Q: What does rev-vdW-DF2 give for a two-dimensional structure of Mo1 S1 Se1?
A: The ionisation energy is 5.84 eV.

Task: estimate the optB88-vdW result for Cu2 Ge2 Sr1(100) surface (I4/mmm, #139) (4.2 Å thick film) (remark: doubtful).
Answer: N(E) within ~0.2 eV of EF 0.605 states/eV per atom

Q: What does PBE+D3(BJ) give for a two-dimensional structure of tetradymite-type Sb2SeTe2 (R-3m, #166) (2-layer)?
A: The nearest-neighbor distance averaged over all atoms is 2.984 Å, the height difference Δz between the highest and lowest atoms is 16.86 Å and the average layer spacing d_avg is 9.800 Å.

Task: estimate the SevenNet-0 (machine-learned potential) result for Au1 Sn2(111) surface (Fm-3m, #225) (7.7 Å thick film).
Answer: surface energy σ 0.25 J m-2

Q: What does r²SCAN+D3(BJ) give for a two-dimensional structure of As1 Cl2 P1 Sn2 (Pm, #6) (1 ML) (remark: doubtful)?
A: The ionisation energy is 6.04 eV.

Q: What does PBEsol give for substitutional cadmium on the tin site in Cu3 Sn1 (P63/mmc, #194) (1/6 substitution)?
A: The N(E) within ~0.4 eV of EF is 0.287 states/eV per atom.

Q: What does MS2 give for Rb substituting for K in KAu5 (P6/mmm) (1 in 6) (remark: doubtful: it includes the strain energy of another functional's geometry)?
A: The ΔE_sub is 0.24 eV.

Task: estimate the PBE result for the (001) surface of Ge2Si3 (C2/m) (16.1 Å film, hydrogen-capped).
Answer: electron affinity χ 3.77 eV

Task: estimate the SevenNet-0 (machine-learned potential) result for a neutral tungsten-on-zirconium antisite defect in ordered Hf0.5Zr0.5W2 (F-43m, #216) (24 atoms per supercell, pure elements as reference).
Answer: formation energy E_f 1.36 eV

Q: What does PBE give for substitutional cadmium on the aluminum site (site 2 of 5) in ordered W0.5Mo0.5Al5 (P312, #149) (1/30 substitution)?
A: The unit-cell parameter a is 4.941 Å, the unit-cell edge length c is 8.898 Å, the ⟨dNN⟩ (dopant site, 12-fold coordination) is 2.857 Å and the relative change in volume per atom is 1.337 %.

Task: estimate the PBE result for TaGe2 (P6222) (remark: doubtful: it includes the strain energy of another functional's geometry).
Answer: ΔHf -0.21 eV atom⁻¹

Q: What does PBEsol give for δ-HAlO2 (Pmn21, #31)?
A: The unit-cell parameter a is 2.841 Å, the cell length b is 4.186 Å and the unit-cell edge length c is 4.703 Å.
In experiments on it, a = 2.83 Å (single crystal, 295 K, single-crystal X-ray diffraction, on the paper's own axes).

Q: What does PBE give for a neutral vacant strontium site (6-fold site) in palmierite-type Sr3P2O8 (52 atoms/cell)?
A: The mean outward relaxation of the nearest neighbours around the defect is 0.077 Å and the largest displacement of a host atom is 0.111 Å.

Q: What does PBEsol give for a neutral vacant sulfur site (next to 2 Re and 1 Ta) in Re1 S2 Ta1 Te2 (Imm2, #44) (24 atoms/cell)?
A: The N(E) within ~0.4 eV of EF is 0.556 states/eV per atom.

Task: estimate the HSE06@PBE result for a neutral vacant tellurium site (5-fold site) in Cs2 Te3 (Cc, #9) (30 atoms/cell).
Answer: calculated largest energy gap near the Fermi level 1.010 eV and calculated gap between the highest occupied and lowest unoccupied levels 1.010 eV

Task: estimate the r²SCAN result for a neutral vacant germanium site (site 6 of 6) in ordered GeSe0.5Te0.5 (P3m1, #156) (36 atoms/cell).
Answer: largest displacement of a host atom 0.190 Å

Q: What does PW91 give for Al substituting for Si in SnGe3Si2N8 (Imm2) (1 in 4) (remark: doubtful)?
A: The total spin moment per cell is 0.333 Bohr magnetons and the maximum local spin moment is 0.029 Bohr magnetons.

Task: estimate the LDA result for La1 Sc1 (P4/mmm, #123).
Answer: N(E) within ~0.4 eV of EF 1.289 states/eV per atom

Q: What does PBEsol+D3(BJ) give for a neutral vacant zinc site in S3 Sn1 Zn1 (R3c, #161) (30 atoms/cell) (remark: doubtful: the moment doesn't fit the electron count, so bands are partly filled on this k-mesh)?
A: The total spin moment per cell is 1.589 Bohr magnetons and the maximum local spin moment is 0.128 Bohr magnetons.

Q: What does PBE give for ordered Hf0.5Ti0.5VO4 (Cm, #8)?
A: The maximum local spin moment is 1.049 Bohr magnetons.

Q: What does PBE give for the (100) surface of GaAl2Sb2As (Imm2) (8.6 Å film)?
A: The electron affinity χ is 4.01 eV.

Q: What does r²SCAN+rVV10 give for Te (P4/mmm, #123)?
A: The N(E) within ~0.4 eV of EF is 0.559 states/eV per atom.

Q: What does MEAM (force field) give for Fe1 Mn1 Ni2(110) surface (Pmmm, #47) (6.0 Å thick film) (remark: not the ground state)?
A: The surface energy σ is 1.74 J m-2.

Q: What does PBE give for S1 Zn1(11-20) surface (R3m, #160) (9.6 Å thick film)?
A: The calculated minimum vertical band gap is 2.439 eV.
Experimentally, bulk S1 Zn1 (zincblende, F-43m) has a band gap of 3.68 eV (300 K).

Task: estimate the PBE result for C3 Ge2 Si4 Sn1 (P3m1, #156).
Answer: ΔHf 0.39 eV atom⁻¹

Q: What does optB88-vdW give for Mo1 Nb1 (I41/amd, #141)?
A: The N(E) within ~0.2 eV of EF is 0.594 states/eV per atom.

Q: What does r²SCAN give for ordered Al0.75In0.25P0.5Sb0.5(010) surface (Cm, #8) (6.3 Å thick film) (remark: doubtful: it includes the strain energy of another functional's geometry)?
A: The surface energy σ is 0.73 J m-2.

Task: estimate the r²SCAN result for Cd2 Mg1 O6 Zn3(100) surface (C2, #5) (5.1 Å thick film).
Answer: electron affinity χ 4.03 eV

Q: What does PBE give for the (11-20) surface of Cd2ZnSTe2 (P3m1) (4.3 Å film) (remark: doubtful: it includes the strain energy of another functional's geometry)?
A: The surface energy σ is 0.16 J m-2.

Q: What does r²SCAN give for a neutral O vacancy (site 2 of 4) in SnGeSi2O8 (C2) (24-atom cell, from the pure elements) (remark: doubtful: it includes the strain energy of another functional's geometry)?
A: The formation energy E_f is 3.73 eV.

Q: What does PBEsol give for ZrGe2 (Cmcm)?
A: The mean atomic volume is 17.7 A^3/atom.
As measured, ZrGe2 (Cmcm) has a volume of 17.78 Å³/atom (diffraction).

Q: What does PBE give for Hg1 Sb1 Te2(11-20) surface (P-6m2, #187) (5.2 Å thick film)?
A: The work function φ is 4.26 eV.